First-principles data

Q: What does r²SCAN give for BaSrCaS3 (C2/m)?
A: The hole mass (harmonic mean over directions) is 0.584 m_e, the highest zone-centre vibration of the computed cell is 286.3 cm⁻¹ and the energy of mixing from Ba2CaS3 and Sr2CaS3 in the P-3m1 structure is 14.97 meV/atom.

Q: What does r²SCAN+D3(BJ)-ATM give for Be2ZnCdSe4 (No. 6) (remark: doubtful)?
A: The hole mass (harmonic mean over directions) is 0.696 m_e.

Task: estimate the LDA result for Ga3AlNP3 (No. 25).
Answer: hole mass (harmonic mean over directions) 0.255 m_e

Q: What does vdW-DF3-opt1 give for Zr2N2O (No. 139) (remark: doubtful)?
A: The hole mass (harmonic mean over directions) is 0.748 m_e.

Task: estimate the rev-vdW-DF2 result for AlPSiSe (No. 156).
Answer: hole mass (harmonic mean over directions) 0.379 m_e, shear modulus (Hill average) 21.03 GPa, Young's modulus (Hill average) 52.39 GPa, elastic constant C11 125.5 GPa and elastic constant C12 27.60 GPa

Task: estimate the TASK result for Sc2S2Te (P-3m1).
Answer: hole mass (harmonic mean over directions) 0.369 m_e

Q: What does GGA-PBEsol give for Li2LuBiTe4 (P2/m)?
A: The hole mass (harmonic mean over directions) is 0.260 m_e, the shear modulus (Hill average) is 21.59 GPa, the Young's modulus (Hill average) is 53.78 GPa, the Poisson's ratio (Hill average) is 0.245 and the longitudinal speed of sound in a polycrystal is 3.064 km/s.

Task: estimate the LDA result for Cs2BaSn2Te4 (C2/m).
Answer: hole mass (harmonic mean over directions) 0.567 m_e

Task: estimate the AM05 result for Ga4AlP3As2 (No. 160).
Answer: hole mass (harmonic mean over directions) 0.172 m_e

Q: What does GGA-PBEsol give for half-Heusler TiCoSb (No. 216) (+1.5% biaxial strain parallel to (001), zero out-of-plane strain)?
A: The hole mass (harmonic mean over directions) is 0.775 m_e, the energy relative to the unstrained cell is 7.885 meV/atom and the mean in-plane stress, positive in tension is 5.240 GPa.
When unstrained TiCoSb (half-Heusler C1b, F-43m) is measured, the hole mass is 1.9 m_e (single crystal, heavy holes, ARPES).

Q: What does r²SCAN give for ZnCdSi2As4 (I-4)?
A: The hole mass (harmonic mean over directions) is 0.202 m_e.

Task: estimate the HISS result for Rb2NbSeI2Br3 (No. 42) (remark: doubtful).
Answer: hole mass (harmonic mean over directions) 1.096 m_e